Computed values

formula, symmetry, system, theory, result, experiment
ScInN2, R-3m, -, PET-OMAD-S (machine-learned potential), Voigt–Reuss–Hill shear modulus 102.8 GPa; Young's modulus E in the Hill approximation 258.6 GPa; elastic stiffness constant C11 353.4 GPa; elastic stiffness constant C12 110.0 GPa; elastic stiffness constant C13 87.64 GPa; elastic stiffness constant C33 328.9 GPa, -
ordered CuIn0.5Al0.5O2, P-3m1, -1.5% uniaxial strain along [0001], HSE06, theoretical lowest direct bandgap 3.293 eV, -
PbSiCSn, Pmm2, +1% uniaxial strain along [010], rev-vdW-DF2, theoretical bandgap energy 0.00 eV, -
Ti2NbN3, I4/mmm, -, optB88-vdW, density of states within about 0.2 eV of the Fermi energy 0.444 states/eV per atom, -
Zr3Nb2C5, I4/mmm, -, WC, density of states within about 0.2 eV of the Fermi energy 0.304 states/eV per atom, -
hexagonal lanthanum(III) chloride, P63/m, -0.8% biaxial strain in the (0001) plane, PBEsol, low-frequency dielectric constant 9.1, "unstrained LaCl3 (hexagonal, P63/m): static permittivity 9.56 (single crystal, along c, 82 K, IR reststrahlen reflection fit)"
SrPb3, Pm-3m, +1% biaxial strain in the (111) plane, PET-OMAD-S (machine-learned potential), total energy per atom referenced to zero strain 1.346 meV atom⁻¹; direction-averaged in-plane stress σip (positive for tension) 0.690 GPa, -
ordered Ta0.5Nb0.5N, P-6, -, PET-OMAD-S (machine-learned potential), volume per atom 11.3 Å³/atom, -
Cs2PbSnCl6, P4/mmm, -, PET-OMat-S (machine-learned potential), lowest q = 0 optical phonon frequency ν_opt (minus sign if imaginary) -70.88 cm-1, -
ordered In0.25Al0.75P0.25Sb0.25As0.5, Amm2, -, MS2, theoretical bandgap energy 0.42 eV, -
TaNbCN, P3m1, -, LAK, density of states within about 0.2 eV of the Fermi energy 0.533 states/eV per atom; Fermi-surface average of vF 4.018 10⁵ m/s, -
VFeSb, F-43m, on the lattice of NbFeSb, WC, highest spin moment of any atom 0.088 Bohr magnetons; Poisson's ratio (Voigt–Reuss–Hill average) 0.212; longitudinal sound speed in the polycrystalline material 3.948 km s⁻¹; polycrystalline shear wave velocity 2.385 km s⁻¹; θD from the mean sound velocity 303.7 K, -
AuAg, P-6m2, -, PBE, enthalpy of formation -0.04 eV/atom, "Ag0.5Au0.5 (alloy, Fm-3m): formation enthalpy -0.95 kcal/mol, or -0.0412 eV/atom (solid solution)"
Ti3GeO8, Cmmm, -, HSE06, theoretical lowest direct bandgap 3.150 eV, -
α-quartz silicon dioxide, P3221, -, r2SCAN, theoretical lowest direct bandgap 6.875 eV, "SiO2 (P42/mnm): optical gap 8.75 eV (single crystal, 290 K, optical absorption threshold)"
LiCoNbO4, P4322, -, PBEsol, magnetic moment 0.43 μ_B/atom, -
IrAl, P3m1, "-3% biaxial strain in the (0001) plane, other dimensions held", r2SCAN, density of states within about 0.2 eV of the Fermi energy 0.505 states/eV per atom, -
ordered MgGe0.5Si0.5O3, R3, -, HSE06@PBE, theoretical bandgap energy 6.55 eV, -
SiGe2C, P-4m2, +0.5% uniaxial strain along [100], GFN1-xTB (tight binding), lowest q = 0 optical phonon frequency ν_opt (minus sign if imaginary) 84.18 cm-1, -
TiTaNb2N4, P3m1, -, PBEsol, density ρ 9.610 g/cm^3; average nearest-neighbor distance 2.164 Å; unit cell dimension a 2.946 Å; lattice parameter c 10.82 Å; average distance from the Ti site to its 6 nearest neighbors 2.144 Å, -
Pb2TiTaO6, P4/mmm, +1.6% uniaxial strain along [110], MACE-MPA-0 (machine-learned potential), volume per atom 13.3 Å³/atom, -
Zr2Co2In, P4/mbm, -3% uniaxial strain along [100], SevenNet-l3i5 (machine-learned potential), volume per atom 17.3 Å³/atom, -
Heusler MnPd2Al, Fm-3m, -, PET-OMat-S (machine-learned potential), volume per atom 14.7 Å³/atom, -
C15 HfZn2, Fd-3m, -, SevenNet-0 (machine-learned potential), Voigt–Reuss–Hill shear modulus 28.91 GPa; Young's modulus E in the Hill approximation 80.04 GPa; elastic stiffness constant C11 154.0 GPa; elastic stiffness constant C12 96.16 GPa; elastic stiffness constant C44 28.89 GPa; Poisson's ratio (Voigt–Reuss–Hill average) 0.385, -